Computed values

At the HSE06 hybrid DFT level, NaPr2RuO6 (space group P21/c) (remark: 4f levels left out) shows a calculated min. direct gap of 2.87 eV.

At the r2SCAN meta-GGA level, AgZr(BO₃)₂ (space group No. 15) shows a calculated min. direct gap of 0.65 eV.

According to HSE06 hybrid DFT, sodium hexafluoroarsenate(V) (NaAsF₆) (space group No. 225) has a calculated min. direct gap of 8.11 eV and a calculated energy gap including spin-orbit interaction of 8.10 eV.

At the HSE06 hybrid DFT level, FeNb₃(PO₄)₆ (space group No. 146) shows a calculated min. direct gap of 4.45 eV.

According to HSE06 hybrid DFT, Ba₂GaSe₄ (space group No. 14) has a calculated min. direct gap of 1.91 eV and a calculated energy gap including spin-orbit interaction of 1.89 eV. When Ba2GaSe4 (P21/c) is measured, the band gap is 1.63 eV (UV/vis/NIR diffuse reflectance).

According to GW (G0W0@r2SCAN), YVO4 (space group I41/amd) has a calculated min. direct gap of 5.20 eV, a quasiparticle weight at the valence band maximum of 0.75, a quasi-particle pole strength at the conduction band bottom of 0.76, a calculated energy gap including spin-orbit interaction of 5.20 eV and a calculated smallest direct gap including spin–orbit coupling (SOC) of 5.20 eV. As measured, YVO4 (I41/amd) has a band gap of 3.8 eV (zircon, single crystal, optical absorption and reflectance) and a band gap of 3.7 eV (host lattice of activated phosphor).

According to HSE06 hybrid DFT, Cs₂IF (space group No. 129) has a calculated min. direct gap of 5.16 eV, a calculated energy gap including spin-orbit interaction of 4.83 eV and a calculated smallest direct gap including spin–orbit coupling (SOC) of 4.83 eV.

At the HSE06 hybrid DFT level, RbTl2HoBr6 (space group R3) (remark: 4f levels left out) shows a calculated min. direct gap of 4.98 eV.